Simulation summary

Q: What does PW91 give for zinc-blende boron monophosphide (space group F-43m, #216)?
A: The computed VBM–CBM gap is 1.26 eV.
In experiments on it, the band gap is 2.0 eV (300 K).